{"formula": "Ti3Cu", "sg": "P4/mmm, #123", "experiment": "volume = 15.53 Å³/atom (diffraction)", "xc": "r2SCAN+rVV10", "V/N [Å³ per atom]": 16}
{"formula": "Na6TeSeH2", "sg": "Fm-3m, #225", "xc": "DFT (PBEsol)", "V/N [Å³ per atom]": 20}
{"formula": "CoPd3Zn4", "sg": "P4/mmm", "xc": "MACE-MPA-0 (machine-learned potential)", "V/N [Å³ per atom]": 14}
{"formula": "Ba2SrAu6", "sg": "P6/mmm, #191", "xc": "DFT (PBEsol)", "V/N [Å³ per atom]": 26}
{"formula": "Hf3Nb3CoSb2", "sg": "P-62m, #189", "xc": "r2SCAN+rVV10", "V/N [Å³ per atom]": 19}
{"formula": "NbInS2", "sg": "P-6m2, #187", "xc": "DFT (PBEsol)", "V/N [Å³ per atom]": 20}
{"formula": "Ba3Hf3As5P", "sg": "Cm, #8", "xc": "DFT (r2SCAN)", "V/N [Å³ per atom]": 26}
{"formula": "RhCo2Pt", "sg": "I-4m2, #119", "xc": "SevenNet-0 (machine-learned potential)", "V/N [Å³ per atom]": 13}
{"formula": "Ga2AlTe4", "sg": "I-42m", "xc": "DFT (PBEsol)", "V/N [Å³ per atom]": 31}
{"formula": "Cu2HfS2Se", "sg": "C2/m, #12", "xc": "MACE-MPA-0 (machine-learned potential)", "V/N [Å³ per atom]": 20}
{"formula": "K3AuBr2", "sg": "Immm, #71", "xc": "MACE-MPA-0 (machine-learned potential)", "V/N [Å³ per atom]": 38}
{"formula": "TiNbIr2Co2", "sg": "Amm2, #38", "xc": "DFT (PBEsol)", "V/N [Å³ per atom]": 13}
{"formula": "Ag2Zn8Ga", "sg": "C2/m, #12", "xc": "DFT (r2SCAN)", "V/N [Å³ per atom]": 15}
{"formula": "Pt5CdSi", "sg": "P4/mmm, #123", "xc": "rMS-RPBEl", "V/N [Å³ per atom]": 16}
{"formula": "Ag5Al", "sg": "Cmmm, #65", "xc": "r2SCAN+D4", "V/N [Å³ per atom]": 17}
{"formula": "TiCu3", "sg": "P63/mmc, #194", "xc": "PET-OMAD-S (machine-learned potential)", "V/N [Å³ per atom]": 13}
{"formula": "Sb2Te5", "sg": "C2/m", "xc": "r2SCAN+D3(BJ)", "V/N [Å³ per atom]": 39}
{"formula": "Mn4AlZn3", "sg": "I4/mmm, #139", "xc": "hybrid DFT (HSE06)", "V/N [Å³ per atom]": 15}
{"formula": "Ni3GaB", "sg": "R-3m, #166", "xc": "DFT (PBEsol)", "V/N [Å³ per atom]": 11}
{"formula": "Sc2Zr2Ti3MnP4", "sg": "Cmm2, #35", "xc": "DFT (r2SCAN)", "V/N [Å³ per atom]": 16}
{"formula": "Sc2Pd2Sn", "sg": "P4/mbm", "xc": "DFT (PBEsol)", "V/N [Å³ per atom]": 18}
{"formula": "PdSnS4", "sg": "P2/m, #10", "xc": "HSE06+D3", "V/N [Å³ per atom]": 21}
{"formula": "BaY3Ru", "sg": "Pmma", "xc": "r2SCAN+SOC", "V/N [Å³ per atom]": 34}
{"formula": "BaZrNb2O8", "sg": "P-3m1, #164", "xc": "DFT (PBEsol)", "V/N [Å³ per atom]": 18}
{"formula": "Au3Ag2In4", "sg": "P3m1", "xc": "PET-OMAD-S (machine-learned potential)", "V/N [Å³ per atom]": 22}
{"formula": "PdPtGe", "sg": "P63mc, #186", "xc": "DFT (r2SCAN)", "V/N [Å³ per atom]": 16}
{"formula": "Ni3N", "sg": "P6322", "xc": "DFT (PBEsol)", "V/N [Å³ per atom]": 9}
{"formula": "In2Al2As3Sb", "sg": "Cm", "xc": "DFT (PBEsol)", "V/N [Å³ per atom]": 27}
{"formula": "PdPtCu2", "sg": "P4/mmm, #123", "xc": "EAM (force field)", "V/N [Å³ per atom]": 13}
{"formula": "FeTeO3F", "sg": "P21/c", "experiment": "volume = 13.11 Å³/atom (293 K, diffraction)", "xc": "hybrid DFT (HSE06)", "remark": "not the ground state", "V/N [Å³ per atom]": 14}
{"formula": "MgAgCuIn", "sg": "F-43m", "xc": "PET-OMat-S (machine-learned potential)", "V/N [Å³ per atom]": 18}
{"formula": "TaV5", "sg": "P2/m, #10", "xc": "DFT (r2SCAN)", "V/N [Å³ per atom]": 14}